How well do first-principles methods describe C4H4N6S4Zn (P212121)?

### Volume
| source | value | notes |
|---|---|---|
| measured | 13.62 Å³/atom | 293 K, diffraction |
| r²SCAN+rVV10 | 13.07 Å³/atom | calculated |